Computed values

Compound  Symmetry  System  Functional  Remark  Result  experimental value
Cs3NbSeTe3  R3m  -  r2SCAN meta-GGA  -  lowest optical-branch frequency at the BZ center (negative for an imaginary mode) 28.40 cm^-1; average electronic part of the relative permittivity 4.146; long-wavelength refractive index n_∞ averaged over polarisation directions 2.036  -
YRhH6  R-3m  -  DFT (PBEsol)  -  density ρ 5.208 g/cc; mean distance to the closest neighbouring atom 1.735 Å; cell parameter a 4.388 Å; c lattice constant 11.35 Å; mean distance d_avg of the 12 nearest atoms from the Y site 2.410 Å  -
BaPd2Al  Pmmn  -  r²SCAN+rVV10  doubtful  average DOS within approximately ±0.2 eV of the Fermi level 0.378 states/eV per atom  -
Fe5CoAl3Si3  Imm2  -  TM  doubtful: it includes the strain energy of another functional's geometry  enthalpy of mixing ΔH_mix from the Fm-3m end members Co2AlSi and Fe2AlSi -24.88 meV/atom  -
K2Ag2ThS4  C2/m  -  r²SCAN+D4  -  computed lowest direct band-gap energy E_dir 1.908 eV  -
Ti2Ru3Ni  R-3m  -  DFT (PBEsol)  -  average DOS within approximately ±0.2 eV of the Fermi level 1.190 states/eV per atom; Hill-averaged shear modulus G_H 80.81 GPa; VRH Young's modulus 217.8 GPa; C11 355.8 GPa; C12 228.2 GPa; C13 148.8 GPa  -
SrYCuS3  Cmcm  -  HSE06 hybrid DFT  -  computed lowest direct band-gap energy E_dir 2.503 eV  -
Li2CdI4  C2/m  -  HSE06 hybrid DFT  -  average volume per atom 35 A^3/atom  -
In6P3AsSb2  P3m1  -  DFT (PBEsol)  -  average volume per atom 29 A^3/atom  -
3R-silver aluminate  -  at 3 GPa  HSE06 hybrid DFT  -  computed energy gap 2.9 eV  AgAlO2 (3-layer polytype, R-3m) at ambient pressure: band gap 3.2 eV (powder, diffuse reflectance)
CdMgSSe  R3m  +1.5% biaxial strain in the (0001) plane  DD-r²SCANH  -  computed lowest direct band-gap energy E_dir 2.740 eV  -
Zr3N2  R-3m  at 1.5 GPa  r²SCAN+SOC  -  computed energy gap 0.0 eV  -
HfZnIn2  P4/mmm  -  DFT (PBEsol)  -  C33 162.2 GPa; C44 54.28 GPa; ν (Hill average) 0.272; longitudinal wave speed c_L in a polycrystal 4.036 km s⁻¹; transverse wave speed c_T in a polycrystalline solid 2.257 km s⁻¹; θ_D from elastic constants 278.9 K  -
LiSiNO  Pmmn  -  HSE06 hybrid DFT  -  computed energy gap 5.6 eV  -
Mg2Pd2Al  C2/m  -  optB86b-vdW  -  average DOS within approximately ±0.4 eV of the Fermi level 0.360 states/eV per atom  -
magnesium sulfate (MgSO4)  I-4  +1% uniaxial strain along [001]  r2SCAN meta-GGA  -  strain energy E_s 0.049 meV/atom; uniaxial stress (+ tensile, − compressive) 0.174 GPa  -
Al6PAs4Sb  Pmm2  -  DFT (PBEsol)  doubtful  average electronic part of the relative permittivity 9.866; long-wavelength refractive index n_∞ averaged over polarisation directions 3.141  -
tantalum arsenide (TaAs)  P-62m  -  r2SCAN meta-GGA  without LO-TO splitting  highest optical phonon frequency at Γ 282 cm^-1  TaAs (non-centrosymmetric body-centred tetragonal, I41md): highest zone-centre phonon 260.9 cm⁻¹ (single crystal, 300 K, polarized Raman scattering)
KGaGe  P63/mmc  on the lattice of KGaSi  r2SCAN meta-GGA  -  mean distance to the closest neighbouring atom 2.805 Å; mean distance d_avg of the 3 nearest atoms from the Ge site 2.396 Å  -
indium sulfide (In2S3)  C2/m  -  HSE06+D3(BJ)  -  lowest optical-branch frequency at the BZ center (negative for an imaginary mode) -53.26 cm^-1  -
SnGe5Si2  P3m1  -  SCAN  -  average DOS within approximately ±0.2 eV of the Fermi level 0.053 states/eV per atom  -
Cd2Hg2ZnS5  Imm2  -  DFT (PBEsol)  -  E_form -0.5 eV per atom  -
ScTaAu8  P4/m  -  SG4  -  average volume per atom 17 A^3/atom  -
Sn4TeSeS6  R3m  -  DFT-LDA  doubtful: the gap is so narrow that the bands may be inverted  reciprocal of the direction-averaged inverse hole effective mass 0.988 m_0  -
HfZrTa2Ge2  I4mm  -  r2SCAN meta-GGA  -  cell parameter a 3.864 Å; c lattice constant 14.81 Å; density ρ 11.67 g/cc; mean distance to the closest neighbouring atom 2.768 Å  -
NbWSiC3  P3m1  -  PET-OMat-S (machine-learned potential)  -  C44 25.26 GPa; ν (Hill average) 0.376; longitudinal wave speed c_L in a polycrystal 6.052 km s⁻¹; transverse wave speed c_T in a polycrystalline solid 2.696 km s⁻¹; θ_D from elastic constants 389.0 K  -
Na2SnTeO6  R3  -  r2SCAN meta-GGA  -  density ρ 4.956 g/cc; mean distance to the closest neighbouring atom 2.026 Å; cell parameter a 5.342 Å; c lattice constant 15.80 Å; mean distance d_avg of the 6 nearest atoms from the Na site 2.424 Å  -
Sr2Cu2Ag  Immm  -  PET-OMAD-S (machine-learned potential)  -  Hill-averaged shear modulus G_H 22.96 GPa; VRH Young's modulus 58.54 GPa; ν (Hill average) 0.275; longitudinal wave speed c_L in a polycrystal 3.542 km s⁻¹; transverse wave speed c_T in a polycrystalline solid 1.973 km s⁻¹; θ_D from elastic constants 229.7 K  -
Y3InN  Pm-3m  +2.25% biaxial strain in the (001) plane  DFT (PBEsol)  -  lowest optical-branch frequency at the BZ center (negative for an imaginary mode) 104.2 cm^-1; phonon-limited in-plane resistivity ρ_ab at 300 K 25.44 μΩ-cm; phonon-limited resistivity along the c axis at 300 K 26.00 μΩ-cm; λ_ep 0.208; mean free path of electrons at 300 K 9.716 nm  -
RuAuZnSn  F-43m  -  HSE06 hybrid DFT  doubtful: differences from other cells or methods may come from unequal k-meshes, smearings or other settings  lowest optical-branch frequency at the BZ center (negative for an imaginary mode) 81.37 cm^-1  -
W5Mo3  P4/mmm  -  r2SCAN meta-GGA  -  average volume per atom 16 A^3/atom  -
BeCd2ZnTe4  R3m  -  PET-MAD-S 1.6 (machine-learned potential)  -  lowest optical-branch frequency at the BZ center (negative for an imaginary mode) 25.24 cm^-1  -